crystal & space group & system & method & remark & theoretical band gap [eV] & measured \\
\hline
Al₃BP₃Sb & Pmm2 & - & HSE03+SOC & - & 0.00 & - \\
Ba₄S₃Se & Pm3̄m & - & HISS+SOC & - & 3.23 & - \\
SnGeTe₂ & Pm & - & HSE06 & doubtful & 0.24 & - \\
GaTaO4 & F-43m & - & r²SCANh+SOC & - & 6.26 & GaTaO4 (P2/c): band gap = 4.61 eV (powder, diffuse reflectance) \\
RuRhAu2 & F222 & - & HSE06 & - & 0.00 & - \\
In₂GaAlP₄ (indium gallium aluminum phosphide) & I4̄ & - & HSE06 & - & 2.30 & Al0.25Ga0.25In0.5P (alloy, F-43m): band gap = 2.25 eV (disordered alloy, at direct-indirect crossover composition) \\
PtNi₃O₆ (platinum nickel oxide) & R3 & - & PBEsol+SOC & - & 0.16 & - \\
Sr₂MnCdO₂Se₂ & Cm & at the lattice parameters of Sr₂MnZnO₂Se₂ & HSE06 & - & 2.74 & - \\
Ge₃S₂Se₃Te & P3m1 & at the lattice parameters of Hf₃S₂Se₃Te & HSE06 & - & 0.00 & - \\
NaGaSi (sodium gallium silicide) & P6₃/mmc & - & PBEsol & - & 0.27 & - \\
MgZnCd₅Te₇ (magnesium zinc cadmium telluride) & Cm & at a pressure of 4 GPa & HSE12 & - & 2.38 & - \\
Ca-Zn-Al compound CaZn₂Al & R3̄m & at the lattice parameters of CaCu₂Al & HSE06 & - & 0.00 & - \\
CsCl-type PdIn & - & +2.25% uniaxial deformation along [111], cell otherwise fixed & LDA+SOC & - & 0.00 & unstrained PdIn (B2, Pm-3m): band gap = 0 eV (a metal, no gap) \\
InAl3N3P & Pm & -2.25% biaxial strain in the (001) plane & LAK & - & 0.49 & - \\
Hf₃TiO₈ (hafnium titanium oxide) & C2/m & - & r2SCAN & - & 2.97 & - \\
cinnabar-type HgSe & P3221 & +1.5% biaxial strain in the (11-20) plane & PBEsol+D3(BJ) & - & 0.44 & unstrained HgSe (F-43m): band gap = 0.0 eV (zero-gap material) \\